When Co₅NiGeSi (Pmmn, no. 59) is calculated with r2SCAN, the cell volume per atom is 10.9 Å^3/atom.
We ran HSE06 on Cu₂HgSiO₄ (Pmn2₁, no. 31) and found that its cell volume per atom is 12.3 Å^3/atom.
We ran r2SCAN+U on Ca₃Fe₂Hf₂SiO₁₂ (I4₁/acd, no. 142) and found that its cell volume per atom is 12.5 Å^3/atom.
When La₄AlN₃ (I4mm, no. 107) is calculated with r2SCAN, the cell volume per atom is 20.8 Å^3/atom.
When CsKAgPO₄ (Pnma, no. 62) is calculated with r2SCAN, the cell volume per atom is 18.0 Å^3/atom.
We ran r2SCAN+rVV10 on Pt3Te2 (R-3m) and found that its cell volume per atom is 21.8 Å^3/atom.
We ran r2SCAN on Bi₂NiGeO₆ (R3, no. 146) and found that its cell volume per atom is 12.0 Å^3/atom.
When BaAs₂O₆ (P3̄1m, no. 162) is calculated with r2SCAN, the cell volume per atom is 13.6 Å^3/atom.
When K2MgSn (P63/mmc) is calculated with r2SCAN, the cell volume per atom is 36.4 Å^3/atom.
We ran HSE06 on MgNiO₂ (I4₁/amd, no. 141) and found that its cell volume per atom is 9.2 Å^3/atom.
We ran r2SCANh on Cd₃Zn₇Al₄Se₁₅ (P1, no. 1) and found that its cell volume per atom is 24.6 Å^3/atom.
We ran r2SCAN+rVV10 on Bi₁₂O₁₆(AsO₄) (I23, no. 197) and found that its cell volume per atom is 16.0 Å^3/atom.
We ran r2SCAN on Mg₂ZnO₃ (C2/m, no. 12) and found that its cell volume per atom is 9.4 Å^3/atom.
We ran r2SCAN on Sm₄Be₂Al₂O₁₁ (C2, no. 5) and found that its cell volume per atom is 10.7 Å^3/atom.
When Ba2MnTiO6 (R3m) is calculated with r2SCAN, the cell volume per atom is 13.1 Å^3/atom.
We ran r2SCAN on SrZr₃N₄ (R3̄m, no. 166) and found that its cell volume per atom is 13.2 Å^3/atom.
When NiHg₂O (R3m, no. 160) is calculated with r2SCAN, the cell volume per atom is 17.1 Å^3/atom.
We ran r2SCAN on Sc₁₃N₁₅ (P4/mmm, no. 123) and found that its cell volume per atom is 11.8 Å^3/atom.
We ran r2SCAN+rVV10 on Li3IrPt4 (P3m1) and found that its cell volume per atom is 13.9 Å^3/atom.
We ran HSE06 on TlInS₂ (R3̄m, no. 166) and found that its cell volume per atom is 24.2 Å^3/atom. As measured, it has a volume of 23.39 Å³/atom (diffraction).
When Co₁₂Zn₃GaN₃ (R3̄m, no. 166) is calculated with r2SCAN, the cell volume per atom is 10.5 Å^3/atom.
We ran r2SCAN+rVV10 on CsGaSb2 (Cmme) and found that its cell volume per atom is 36.6 Å^3/atom.
We ran r2SCAN+U on ZnNiSnO4 (Imma) and found that its cell volume per atom is 11.4 Å^3/atom.
We ran r2SCAN+U on Ni₂MoO₆ (Pbcn, no. 60) and found that its cell volume per atom is 9.8 Å^3/atom.